Calculated properties

Calculations on a (100)-oriented surface of AgNiIn (I4mm) (7.9 Å film) with DFT (LDA) yield an electron work function of 4.25 eV. With DFT-PBEsol, we obtain for a (0001)-oriented surface of hexagonal chromium disilicide (4.2 Å film) (remark: doubtful) an electron work function of 4.51 eV. As measured, CrSi2 (P6222) has a work function of 3.78 eV. Calculations on a slab cut parallel to the (101̄0) plane of AgTiGe (about 12 Å thick (on the ordered crystal's own axes)) with DFT-PBEsol yield an electron work function of 3.92 eV. Calculations on a (001)-oriented surface of body-centered tetragonal indium (9.1 Å film) with DFT-PBEsol yield an electron work function of 4.05 eV. Measurements on In (I4/mmm) find a work function of 4.12 eV. Calculations on a (110)-oriented surface of LiRhAl₂ (Fm3̄m) (12.7 Å film) with DFT-r2SCAN yield an electron work function of 4.31 eV. Calculations on a (100)-oriented surface of TiW₂ (C2/m) (15.7 Å film) with DFT-PBE yield an electron work function of 3.68 eV. Calculations on a (0001)-oriented surface of ordered In₀.₂₅Al₀.₇₅ (P6₃/mmc) (7.7 Å film) with AM05 yield an electron work function of 3.86 eV. With DFT-PBE, we obtain for a slab cut parallel to the (112̄0) plane of antimony (Sb) (about 11 Å thick) an electron work function of 4.37 eV. Calculations on the (010) surface of Fe3Co2Ni (Cmmm) (17.5 Å film) with RPBE yield an electron work function of 4.26 eV. With DFT-r2SCAN, we obtain for a (110)-oriented surface of Fe₅Co₄Ni (P4/mmm) (7.9 Å film) an electron work function of 4.91 eV. With DFT-PBE, we obtain for a (010)-oriented surface of NbPt₂ (Immm) (6.0 Å film) an electron work function of 4.47 eV. With DFT-r2SCAN, we obtain for a (010)-oriented surface of LaAu (Cmcm) (11.4 Å film) an electron work function of 2.74 eV. Calculations on a slab cut parallel to the (100) plane of Pd₂GaSb (about 7 Å thick (on the ordered crystal's own axes), with Bi for the outermost Sb) with DFT-PBEsol yield an electron work function of 4.38 eV. Calculations on the (001) surface of Fe2Ni3 (Immm) (19.0 Å film) with DFT (LDA) yield an electron work function of 4.26 eV. With DFT-PBE, we obtain for a slab cut parallel to the (100) plane of titanium monosilicide (TiSi) (about 13 Å thick, with Cu for the outermost Si) an electron work function of 3.04 eV. Calculations on a freestanding sheet of titanium tribromide (TiBr₃) (R3̄) (2 layers) with PBE+D3(BJ) yield an electron work function of 4.96 eV. Calculations on Bi substituting for Te (next to 3 In and 3 Sb) in a sheet of InSbTe3 (1 in 12) with DFT-r2SCAN yield an electron work function of 5.11 eV. With DFT (LDA), we obtain for a (110)-oriented surface of PtNiSi₂ (P4mm) (4.6 Å film) an electron work function of 5.21 eV. Calculations on a freestanding sheet of RhAsI (P3m1) (1 layer) with DFT (LDA) (remark: doubtful) yield an electron work function of 4.78 eV. With DFT-PBEsol, we obtain for the (11-20) surface of WN (P63mc) (5.8 Å film) an electron work function of 4.03 eV. Experiment gives WN (phase not stated) a work function of 5 eV. With DFT (LDA), we obtain for a (110)-oriented surface of rock salt titanium nitride (8.9 Å film) an electron work function of 3.43 eV. In the lab, TiN (Fm-3m) shows a work function of 4.7 eV. With PW91, we obtain for a (111)-oriented surface of gold (Au) (Fm3̄m) (4.7 Å film) an electron work function of 5.53 eV. In experiments on the (111) surface of Au (Fm-3m), the work function is 5.5 eV ((111) face, two-photon photoemission). Calculations on a (112̄0)-oriented surface of ZrWC₂ (P6̄m2) (6.1 Å film) with DFT-PBEsol yield an electron work function of 3.51 eV. With r2SCAN+rVV10, we obtain for a (001)-oriented surface of zirconium disilicide (ZrSi₂) (Cmcm) (5.5 Å film) an electron work function of 4.34 eV. In the lab, ZrSi2 (Cmcm) shows a work function of 3.95 eV.